Calculated properties

| crystal | symmetry | case | theory | remark | result | observed |
|---|---|---|---|---|---|---|
| BaNb2O6 | Pbam | Pb substituting for Nb, 25% Pb | DD-RSH-CAM | doubtful: the k-mesh, or the interpolation on it, may be too coarse | calculated maximum bandgap in the neighbourhood of the Fermi energy 1.281 eV; calculated energy gap between occupied and unoccupied states 0.000 eV | undoped BaNb2O6 (C2221): band gap = 3.77 eV (powder, diffuse reflectance) |
| BeHg3Zn2Te6 | Cm | Cl substitutional on Te (next to 1 Hg and 3 Zn), 1-in-18 replacement | DFT-PBEsol | doubtful | ΔE_sub 0.00 eV | - |
| Ta3Al2C | P4132 | O substituting for C, 1 in 4 | hybrid DFT (HSE06) | doubtful: it includes the strain energy of another functional's geometry | ΔE_sub -1.71 eV | - |
| La2Pd5Pt3Al6 | Pm | - | WC | - | mean density of states in a window of roughly ±0.4 eV centred on EF 0.471 states/eV per atom | - |
| DyAgSb2 | P4/nmm | - | HISS | - | mean density of states in a window of roughly ±0.2 eV centred on EF 0.239 states/eV per atom; spin polarization around the Fermi energy 4.62 %; highest spin moment of any atom 5.042 μ_B | - |
| Cu3Au-type PtNi3(311) surface | - | 5.4 Å thick film | hybrid DFT (HSE06) | - | mean density of states in a window of roughly ±0.2 eV centred on EF 0.253 states/eV per atom; spin polarization around the Fermi energy -15.12 %; highest spin moment of any atom 1.286 μ_B | - |
| NaInSe2(11-20) surface | R-3m | 6.0 Å thick film | DFT-PBEsol | - | calculated band gap Eg 0.95 eV | - |
| Cr3Si-type Ti3Pt | - | Pb substitutional on Ti, 1-in-24 replacement | DFT (r2SCAN) | - | ΔE_sub 1.12 eV | - |
| Ba4TeSe3 | Im-3m | - | RPA@r²SCAN | - | E_form -2.11 eV per atom | - |
| AgAlSe2O8 | C2/m | Ge substitutional on Al, 1-in-4 replacement | hybrid DFT (HSE06) | doubtful: it includes the strain energy of another functional's geometry | ΔE_sub 6.22 eV | - |
| CsO | Cmce | (110) surface, 15.9 Å film | HSE12s | - | electron affinity (EA) 0.71 eV | - |
| RbAgHgSe2 | C2/m | - | SevenNet-0 (machine-learned potential) | doubtful: it relaxed to a cell whose proportions differ from the given one's by over 8% | compression modulus 18 GPa | - |
| RuIr(10-10) surface | P-3m1 | 9.4 Å thick film | optB88-vdW | - | work function φ 5.50 eV | - |
| Cd3Se2S | F222 | - | PET-OMat-S (machine-learned potential) | - | isotropic shear modulus μ (Hill approximation) 15.94 GPa; Young's modulus (Voigt–Reuss–Hill average) 42.97 GPa; Voigt-Reuss-Hill Poisson ratio ν_VRH 0.348; polycrystalline P-wave velocity 3.658 km/s; polycrystalline transverse sound velocity 1.768 km/s; Debye temperature derived from elastic moduli 193.4 K | - |
| TaNbRu3Co3 | P-4m2 | - | DFT-PBEsol | - | E_form -0.19 eV per atom | - |
| Cd2Zn2Se3Te | C2 | As substitutional on Te, 1-in-4 replacement | BEEF-vdW | - | calculated maximum bandgap in the neighbourhood of the Fermi energy 0.623 eV; calculated energy gap between occupied and unoccupied states 0.000 eV | - |
| Au6Ag5In | Immm | - | DFT-PBEsol | - | volume 17.1 Å³ per atom | - |
| Sr2ScSbO6 | P2_1/c | - | hybrid DFT (HSE06) | - | calculated smallest direct gap 5.797 eV | - |
| La2BiTe | R-3m | - | DFT-PBEsol | - | mean density of states in a window of roughly ±0.4 eV centred on EF 0.487 states/eV per atom | - |
| Cd4HgSeTe4(010) surface | Cm | 9.1 Å thick film | hybrid DFT (HSE06) | - | average nearest-neighbour interatomic distance 2.732 Å; slab thickness d between the centres of the outermost atoms 7.468 Å; minimum interatomic distance 2.595 Å | - |
| U2SbAsSe2(010) surface | P2_1/m | 8.0 Å thick film | DFT-PBEsol | - | average nearest-neighbour interatomic distance 2.809 Å; slab thickness d between the centres of the outermost atoms 6.459 Å; minimum interatomic distance 2.705 Å | - |
| RbK2Mn2F7 | I4/mmm | Ga substitutional on Mn, 1-in-4 replacement | DFT-PBEsol | not the ground state | total spin magnetic moment of the cell 14 μ_B; highest spin moment of any atom 4.311 μ_B | - |
| CuSbS | Pnma | - | DFT-PBEsol | - | E_form -0.15 eV per atom | - |
| Pb4SnSe5 | Immm | - | DFT (r2SCAN) | - | E_form -0.62 eV per atom | - |